Calculated properties

| crystal | symmetry | system | measured | theory | bulk modulus K [GPa] |
|---|---|---|---|---|---|
| bcc Ta | - | - | bulk modulus 200 GPa | PBE | 196 |
| Al3As2Sb | P3m1 | on the lattice of Ga3As2Sb | - | MACE-MPA-0 (machine-learned potential) | 59 |
| Ba₂TiCrO₆ | #123 | - | - | SevenNet-l3i5 (machine-learned potential) | 152 |
| Ni2ZnCu | Fm-3m | - | - | PBEsol | 184 |